Simulation summary

PET-OMAD-S (machine-learned potential) gives HgZn3Se2Te2 (P3m1, trigonal) a C44 of 12.04 GPa, a ν (Hill average) of 0.360, a longitudinal acoustic velocity (polycrystalline average) of 3.358 km/s, a transverse sound velocity vt of the polycrystalline aggregate of 1.569 km/s and a Debye temperature from elastic constants of 176.0 K.
rigid-ion Morse (force field) gives Mg3ZnO4 (P3m1, trigonal) a C44 of 32.07 GPa, a ν (Hill average) of 0.382, a longitudinal acoustic velocity (polycrystalline average) of 7.010 km/s, a transverse sound velocity vt of the polycrystalline aggregate of 3.064 km/s and a Debye temperature from elastic constants of 450.1 K.
PET-OMat-S (machine-learned potential) predicts that CaLiBi (P4/nmm) has a C44 of 25.36 GPa, a ν (Hill average) of 0.203, a longitudinal acoustic velocity (polycrystalline average) of 3.423 km/s, a transverse sound velocity vt of the polycrystalline aggregate of 2.090 km/s and a Debye temperature from elastic constants of 229.3 K.
SevenNet-l3i5 (machine-learned potential) gives HgZnSe2 (P3m1, trigonal) a C44 of 14.05 GPa, a ν (Hill average) of 0.349, a longitudinal acoustic velocity (polycrystalline average) of 3.245 km/s, a transverse sound velocity vt of the polycrystalline aggregate of 1.561 km/s and a Debye temperature from elastic constants of 173.9 K.
PBE gives rock-salt ScSb (Fm-3m) a C44 of 23.78 GPa.
PET-MAD-S 1.6 (machine-learned potential) gives Zr3Nb2C5 (I4/mmm, tetragonal) a C44 of 140.4 GPa, a ν (Hill average) of 0.210, a longitudinal acoustic velocity (polycrystalline average) of 8.052 km/s, a transverse sound velocity vt of the polycrystalline aggregate of 4.876 km/s and a Debye temperature from elastic constants of 695.8 K.
SevenNet-l3i5 (machine-learned potential) predicts that Lu3InGaN5 (R3m, rhombohedral) has a C44 of 77.75 GPa, a ν (Hill average) of 0.314, a longitudinal acoustic velocity (polycrystalline average) of 5.403 km/s, a transverse sound velocity vt of the polycrystalline aggregate of 2.812 km/s and a Debye temperature from elastic constants of 403.0 K.
PET-OMat-S (machine-learned potential) predicts that KGdIr2Se6 (P4/mmm, tetragonal) has a C44 of 12.04 GPa, a ν (Hill average) of 0.393, a longitudinal acoustic velocity (polycrystalline average) of 3.756 km/s, a transverse sound velocity vt of the polycrystalline aggregate of 1.577 km/s and a Debye temperature from elastic constants of 184.5 K.
PET-OMat-S (machine-learned potential) predicts that hexagonal tantalum disilicide has a C44 of 120.5 GPa. Measurements on it find a C44 of 143.7 GPa (resonant ultrasound spectroscopy).
SevenNet-0 (machine-learned potential) predicts that AuAlSeTe (R3m) has a C44 of 5.58 GPa, a ν (Hill average) of 0.398, a longitudinal acoustic velocity (polycrystalline average) of 3.044 km/s, a transverse sound velocity vt of the polycrystalline aggregate of 1.252 km/s and a Debye temperature from elastic constants of 138.2 K.
PET-MAD-S 1.6 (machine-learned potential) predicts that HfZr3CN3 (R3m) has a C44 of 167.6 GPa, a ν (Hill average) of 0.218, a longitudinal acoustic velocity (polycrystalline average) of 6.801 km/s, a transverse sound velocity vt of the polycrystalline aggregate of 4.085 km/s and a Debye temperature from elastic constants of 582.9 K.
PET-OMAD-S (machine-learned potential) gives SnSi9 (R3m, rhombohedral) a C44 of 33.85 GPa, a ν (Hill average) of 0.282, an empirical Vickers hardness estimate of 6.131 GPa, a longitudinal acoustic velocity (polycrystalline average) of 6.793 km/s, a transverse sound velocity vt of the polycrystalline aggregate of 3.742 km/s and a Debye temperature from elastic constants of 448.1 K.
MACE-MPA-0 (machine-learned potential) predicts that In2GaAlO6 (R3, rhombohedral) has a C44 of 73.61 GPa, a ν (Hill average) of 0.307, a longitudinal acoustic velocity (polycrystalline average) of 6.752 km/s, a transverse sound velocity vt of the polycrystalline aggregate of 3.561 km/s and a Debye temperature from elastic constants of 530.0 K.
Stillinger-Weber (force field) gives Cd3SeTe2 (P3m1) a C44 of 20.84 GPa, a ν (Hill average) of 0.288, a longitudinal acoustic velocity (polycrystalline average) of 3.613 km/s, a transverse sound velocity vt of the polycrystalline aggregate of 1.972 km/s and a Debye temperature from elastic constants of 206.7 K.
PET-OMat-S (machine-learned potential) predicts that Ga5In3N8 (P3m1, trigonal) has a C44 of 67.48 GPa, a ν (Hill average) of 0.264, an empirical Vickers hardness estimate of 12.04 GPa, a longitudinal acoustic velocity (polycrystalline average) of 6.304 km/s, a transverse sound velocity vt of the polycrystalline aggregate of 3.570 km/s and a Debye temperature from elastic constants of 498.2 K.
PET-OMat-S (machine-learned potential) predicts that Co2CuIn (P3m1, trigonal) has a C44 of 48.59 GPa, a ν (Hill average) of 0.377, a longitudinal acoustic velocity (polycrystalline average) of 4.272 km/s, a transverse sound velocity vt of the polycrystalline aggregate of 1.899 km/s and a Debye temperature from elastic constants of 263.3 K.